Within PET-OMAD-S (machine-learned potential), TiS₂ (P2₁/c) is found to have a cell volume per atom of 17 Å^3/atom. Experimentally, TiS2 (C2/m) has a volume of 39.12 Å³/atom (diffraction). Ti₃Al₅ (Cmmm) was studied in GAM, where its cell volume per atom equals 16 Å^3/atom. RhBr₃ (C2/m) was studied in DFT-LDA, where its cell volume per atom equals 24 Å^3/atom. SrBi₂O₄ (R3̄m) (+4.5% uniaxial deformation along [112̄0]) was studied in rVV10, where its cell volume per atom equals 20 Å^3/atom. MgHfF₆ (R3̄) was studied in r2SCAN meta-GGA, where its cell volume per atom equals 16 Å^3/atom. Al4P3As (P-4m2) (+0.8% uniaxial strain along [100]) was studied in revTPSS, where its cell volume per atom equals 21 Å^3/atom. Nb₃Pd (Pm3̄n) was studied in DFT-LDA, where its cell volume per atom equals 16 Å^3/atom. Within DFT (PBEsol), WB4 (P63/mmc) is found to have a cell volume per atom of 8 Å^3/atom.